Simulation summary

- FePt$_2$Cu (space group No. 47), ε = +2% along [010], all other strain components zero: DFT (PBEsol) mean distance to the nearest neighbour 2.644 Å, shortest distance from Fe to its first shell of neighbours 2.644 Å, longest distance from Fe to its first shell of neighbours 2.774 Å
- Y$_5$CoSn$_3$ (space group No. 193): DFT (PBE) lattice constant a 9.093 Å, lattice constant c 6.589 Å
- GeBi$_3$SbSe$_7$ (space group No. 156): HSE06@PBE calculated band gap 0.66 eV
- 3C-aluminum nitride, [111] axis strained uniaxially by +2.4%: MACE-MPA-0 (machine-learned potential) volume 10.9 Å³/atom; vs lab value: unstrained AlN (P63mc): volume = 10.43 Å³/atom (diffraction)
- Ti3W3C2N4 (space group P3m1): MACE-MPA-0 (machine-learned potential) lowest optical phonon at the zone centre (negative if imaginary) 41.93 cm⁻¹
- hafnium silicate (space group No. 65): DFT (r2SCAN) volume 10.1 Å³/atom; vs lab value: HfSiO4 (I41/amd): volume = 10.73 Å³/atom (diffraction)
- Sc$_2$BN$_3$ (space group No. 156): DFT (r2SCAN) mean electron mass 0.28 m_e
- InGaAl2Se6 (space group Pm): DFT (PBEsol) mean electron mass 0.20 m_e
- ordered In$_{1.5}$Ga$_{0.5}$O$_3$ (space group No. 146): DFT (PBE) calculated smallest direct gap 1.322 eV
- ZrGeSi$_2$O$_8$ (space group No. 5): revPBE mean electron mass 0.83 m_e
- ordered Ge$_{0.25}$Si$_{0.75}$O$_2$ (space group No. 5), under biaxial strain of +0.8% in the (001) plane: DFT (PBEsol) lattice constant a 7.172 Å, lattice constant b 7.167 Å, lattice constant c 7.018 Å, density 2.623 g/cm³, mean distance to the nearest neighbour 1.633 Å, shortest distance from Ge to its first shell of neighbours 1.740 Å
- Ge$_3$C (space group No. 11): MS2 calculated band gap 0.00 eV
- MgSnCSe (space group No. 160): DFT (PBEsol) lowest optical phonon at the zone centre (negative if imaginary) 96.80 cm⁻¹
- HfTa3C4 (space group Pm-3m): DFT (PBE) bulk modulus 303 GPa
- cubic aluminum phosphide, under biaxial strain of +0.8% in the (001) plane: PBE+D3(BJ) lowest optical phonon at the zone centre (negative if imaginary) 441.3 cm⁻¹
- Na$_2$WSe$_4$ (space group No. 227): PET-MAD-S 1.6 (machine-learned potential) volume 27.8 Å³/atom